r2SCAN gives Cd2ZnSeTe2 (Imm2) (+3% biaxial strain in the (100) plane, other dimensions held) an average nearest-neighbor distance of 2.724 Å, a shortest Se–neighbor distance in the first coordination shell of 2.577 Å and a longest Se bond length in the first coordination shell of 2.746 Å.
PBE0@PBE predicts that rhombohedral N8PbSi5 (R-3m) (lattice fixed to that of GeSi5N8) has a calculated band gap Eg of 3.17 eV.
LDA gives monoclinic Ca2S3Si2Te3 (C2/m) a formation energy per atom of -0.85 eV per atom.
PBE predicts that monoclinic CuCrWS4 (copper chromium tungsten sulfide) (P2/m) has a total magnetic moment per atom of 0.21 Bohr magnetons per atom.
PBEsol predicts that tetragonal HfVO4 (hafnium vanadium oxide) (P-4m2) (remark: doubtful) has an average nearest-neighbor distance of 1.975 Å.
GFN1-xTB (tight binding) gives monoclinic AlB3N4 (Pm) (uniaxial strain ∥ [100]: -1%) a volume of 8.0 Å^3/atom.
PBEsol predicts that tetragonal HfMoC2 (hafnium molybdenum carbide) (P4/mmm) has a formation energy per atom of -0.46 eV per atom.
MACE-MPA-0 (machine-learned potential) predicts that cubic Fe2CoGa intermetallic (Fm-3m) has a formation energy per atom of -0.05 eV per atom.
LDA predicts that HTiS2 (Cmcm) has a volume of 14.2 Å^3/atom.
PBE gives rhombohedral NaYbSe2 (sodium ytterbium selenide) (R-3m) (uniaxial strain ∥ [1-100]: -1%) (remark: without LO-TO splitting) an ω_max(Γ) of 184 cm^-1. In the lab, unstrained NaYbSe2 (R-3m) shows a highest zone-centre phonon of 172.8 cm⁻¹ (single crystal, 3.3 K, Raman).
mBJ predicts that orthorhombic HfLaNO2 (I212121) has a calculated band gap Eg of 3.10 eV. Experimentally, HfLaNO2 (Pnma) has a band gap of 3.35 eV.
r2SCAN predicts that hexagonal YGa2 intermetallic (P6/mmm) (uniaxial strain ∥ [0001]: +1.5%) (remark: doubtful: two programs disagree under PBEsol) has an axial stress under uniaxial loading (tensile positive) of 1.915 GPa.
MACE-MPA-0 (machine-learned potential) predicts that orthorhombic NbTi3O8 (niobium titanium oxide) (Pmm2) (ε_biax = +2.4% in the (010) plane) has an energy relative to the unstrained structure of 9.004 meV per atom and an average in-plane stress (tensile positive) of 3.228 GPa.
HSE06 gives hexagonal Na6MnO4 (sodium manganese oxide) (P63mc) a highest spin magnetic moment among all atomic sites of 3.858 μB.
r²SCAN+rVV10 gives rhombohedral PdPtTe2 (palladium platinum telluride) (R3m) a volume of 22.9 Å^3/atom.
PBE gives CsCl (Pm-3m) (on the lattice of CsBr) a calculated band gap Eg of 4.48 eV. Measurements on unstrained CsCl (CsCl type, Pm-3m) find a band gap of 8.3 eV (mostly low-temperature values).